DFT results

When ordered Zr₀.₅Ti₀.₅Ge (112̄0) in P6̄m2 (5.9 Å thick) is calculated with DFT-PBEsol, the E_vac − EF is 4.10 eV.

We ran DFT-PBEsol on Ag3 Sn1 in Pmmn and found that its average volume per atom is 18.1 Å³ per atom. In experiments on it, the volume is 18.49 Å³/atom (diffraction).

When Zr substituting for Bi (site 1 of 3) in Bi3SbTe6 in Cm (1 in 9) is calculated with vdW-DF2, the calculated width of the largest electronic gap close to EF is 0.394 eV and the calculated electronic gap between occupied and empty levels is 0.000 eV.

When ordered In₀.₅Ga₀.₅S in R3m is calculated with PBEsol+D3, the calculated band gap Eg is 0.92 eV.

When ordered Zr₀.₅Ti₀.₅Ga₀.₂₅Al₀.₇₅ in P2/m is calculated with DFT-PBEsol, the calculated band gap Eg is 0.00 eV.

We ran DFT-r2SCAN on rock-salt indium mononitride and found that its Voigt–Reuss–Hill shear modulus is 108.1 GPa, its VRH Young's modulus is 271.9 GPa, its elastic stiffness constant C11 is 292.9 GPa, its elastic stiffness constant C12 is 133.5 GPa, its elastic stiffness constant C44 is 132.7 GPa and its isotropic Poisson ratio (VRH) is 0.257.

When ordered Mg₀.₂₅Cd₀.₇₅S₀.₅Te₀.₅ (112̄0) in R3m (6.5 Å thick) is calculated with DFT-r2SCAN, the IP is 5.79 eV.

We ran revPBE on antimony on the zinc site (Sb_{Zn}) (site 1 of 3) in ordered Cd₀.₂₅Zn₀.₇₅Se₀.₇₅Te₀.₂₅ in Cm (dopant: Sb, 16.7%) and found that its calculated width of the largest electronic gap close to EF is 0.440 eV and its calculated electronic gap between occupied and empty levels is 0.000 eV.

We ran DFT-PBE on the (110) surface of zinc-blende AlAs in F-43m (4.1 Å film) and found that its specific surface energy is 0.57 J/m².

When As1 In3 P1 Sb1 in P3m1 is calculated with DFT-PBEsol, the a-axis length is 4.356 Å, the length of lattice vector c is 10.71 Å, the density is 5.400 g/cc, the average distance from each atom to its closest neighbor is 2.622 Å and the minimum interatomic distance is 2.557 Å.

We ran DFT-PBE on ordered Na₀.₅Li₀.₅CuHf₂Se₅ in Amm2 (remark: doubtful) and found that its directional harmonic mean hole mass ⟨1/mh*⟩⁻¹ is 0.381 mₑ.

We ran DFT-PBEsol on a neutral thallium vacancy (V_{Tl}) in Ga1 O4 Tl1 Zn1 in R3m (simulation box of 28 atoms) and found that its net spin magnetization integrated over the cell is 3.001 Bohr magnetons and its maximum site-projected spin moment is 0.403 Bohr magnetons.

When the (010) surface of TiTa in Cmmm (4.6 Å film) is calculated with vdW-DF-cx, the E_vac − EF is 4.55 eV.

We ran HSE06@PBE on ordered Cd₀.₅Mg₀.₅S₀.₅Se₀.₅ (112̄0) in P3m1 (4.2 Å thick) and found that its calculated band gap Eg is 3.71 eV.

When a lead substitutional (Pb_{In}) in indium metal in Im3̄m (1 of 32 replaced) is calculated with PET-OMat-S (machine-learned potential), the substitution energy is 0.02 eV.

We ran DFT-PBEsol on C49 titanium disilicide (001) in Cmcm (7.1 Å thick) and found that its average distance from each atom to its closest neighbor is 2.452 Å, its distance between the top and bottom atomic planes of the slab is 5.529 Å and its minimum interatomic distance is 2.368 Å.

When chromium silicon tritelluride in R3̄ is calculated with rev-vdW-DF2, the maximum site-projected spin moment is 3.023 Bohr magnetons. In experiments on it, the ordered moment is 2.86 μB (layered rhombohedral, single crystal, for Cr, 2 K, dc magnetization).

We ran SevenNet-0 (machine-learned potential) on strontium on the potassium site (Sr_{K}) in ordered K₀.₅Li₀.₅TaO₃ in R3 (1 of 4 replaced) and found that its substitution energy is -2.16 eV.

We ran DFT-PBEsol on RbMo3Te3 in P63/m and found that its average volume per atom is 27.2 Å³ per atom.

When niobium on the molybdenum site (Nb_{Mo}) (3-fold site) in C3 Hf2 Mo2 in R3m (1 of 8 replaced) is calculated with DFT-PBEsol, the substitution energy is -0.45 eV.

We ran DFT-PBE on the (11-20) surface of MgZnO2 in P3m1 (4.9 Å film) and found that its IP is 5.69 eV.

When Al5InN6 in C2/m is calculated with PET-OMAD-S (machine-learned potential), the average volume per atom is 9.0 Å³ per atom.

When the (100) surface of CaNi2P2 in I4/mmm (3.9 Å film) is calculated with DFT-r2SCAN, the D(E) averaged from about 0.2 eV below to about 0.2 eV above EF is 0.261 states/eV per atom.

We ran BLYP on Al2 Mg1 (101̄1) in P3̄m1 (7.6 Å thick) and found that its E_vac − EF is 3.04 eV.